Computed values

DD-RSH-CAM with spin-orbit coupling run on F2OSn in Pnma, No. 62 finished: computed band gap = 7.0 eV
HSE06 run on As3GeNaSi2 in P63/m, No. 176 finished: computed band gap = 1.7 eV
HSE06 run on Cd2F7Pm in P-1, No. 2 (remark: 4f levels left out) finished: computed band gap = 5.6 eV
HSE06 run on HO4PSr in P212121, No. 19 finished: computed band gap = 7.1 eV
revTPSS run on FeTiN2 in Fd-3m finished: computed band gap = 0.0 eV
r2SCAN run on Ba2O6Os in P-3m1, No. 164 finished: computed band gap = 1.5 eV
HSE06 run on Th2HgTe in Fm-3m finished: computed band gap = 0.0 eV
GW (G₀W₀@r2SCAN) run on TiGeO4 in P2/c, start: r²SCAN finished: computed band gap = 4.2 eV
r2SCAN run on Ag3Ga4O8 in R-3m, No. 166 finished: computed band gap = 0.0 eV
HSE06 run on stannite CdCu2GeSe4 in I-42m, No. 121 finished: computed band gap = 0.9 eV; vs experiment: band gap = 1.2 eV (tetragonal stannite, single crystal, 300 K, optical absorption)
HSE06 run on Al15IrO40Ti8 in P1, No. 1 finished: computed band gap = 2.7 eV
HSE06 run on Cs2GeO3 in Cmcm, No. 63 finished: computed band gap = 4.5 eV
HSE06 run on Al8C7Sr2 in R-3m, No. 166 finished: computed band gap = 1.2 eV
HSE06 run on LiGe4Se in P-3m1 finished: computed band gap = 0.4 eV
HSE06+D3 run on SSn in Pmn21, No. 31 finished: computed band gap = 1.1 eV; vs experiment: SSn (orthorhombic, Pnma): band gap = 1.08 eV (single crystal, 300 K, indirect, optical absorption)
HSE06 run on AlCaLiMg2N4Sr in P21/m, No. 11 finished: computed band gap = 3.5 eV